At the PBEsol level, Sc3Fe2RuSi3 (Amm2) (-2.4% biaxial strain in the (001) plane) shows a magnetic moment of 0.0 Bohr magnetons per atom.
At the optB88-vdW level, CrCu3La2P4 (P-4m2, no. 115) (at the lattice parameters of La2CrIr3P4) shows a magnetic moment of 0.4 Bohr magnetons per atom.
According to EV93, C14H20CuF12N2O2 (P2/c, no. 13) (at p = 1.5 GPa) has a magnetic moment of 0.0 Bohr magnetons per atom.
In experiments on Ni0.5Pt0.5 (alloy, Fm-3m), the saturation moment per atom is 0.22 μB (average moment per atom). According to BEEF-vdW, NiPt (R-3m, no. 166) (AFM, alternating (0001) planes) has a magnetic moment of 0.0 Bohr magnetons per atom.
At the rev-vdW-DF2 level, MnGeSe4 (P2/m) (spins alternating (001) planes) shows a magnetic moment of 0.0 Bohr magnetons per atom.
At the HSE06 level, CeCu2La3O8 (Amm2, no. 38) (at p = 6 GPa) shows a magnetic moment of 0.0 Bohr magnetons per atom.
At the PBEsol+SOC level, Al4FeNi2 (I4/mmm, no. 139) shows a magnetic moment of 0.1 Bohr magnetons per atom.
According to PBEsol, CrCu3 (Pm-3m, no. 221) (at the lattice parameters of CrIr3) has a magnetic moment of 1.1 Bohr magnetons per atom.
According to PBEsol, Co3HgZn2Zr3 (Amm2, no. 38) (-3% (001) biaxial strain) has a magnetic moment of 0.0 Bohr magnetons per atom.
At the HSE12s level, MnV2S2Se2 (C2/m) (spins parallel) shows a magnetic moment of 0.7 Bohr magnetons per atom.
According to LC-ωPBE, Mn2O6SnZn (R3, no. 146) (AFM, alternating (0001) planes) has a magnetic moment of 0.2 Bohr magnetons per atom.
According to TPSS, BiF6V (Fm-3m, no. 225) has a magnetic moment of 0.2 Bohr magnetons per atom.
Experiment gives GeMn3 (D0_22, I4/mmm) a saturation moment per atom of 0.23 μB (298 K, composition Mn3.4Ge). At the LDA level, GeMn3 (P63/mmc, no. 194) shows a magnetic moment of 0.9 Bohr magnetons per atom.
According to WC, Mn2CoCd (F-43m) (remark: not the ground state) has a magnetic moment of 1.8 Bohr magnetons per atom.
According to HISS, Hf3MnPd12 (P4/mmm, no. 123) has a magnetic moment of 0.3 Bohr magnetons per atom.
According to TM, Br6NbV (Fm-3m, no. 225) (at p = 3 GPa) has a magnetic moment of 0.2 Bohr magnetons per atom.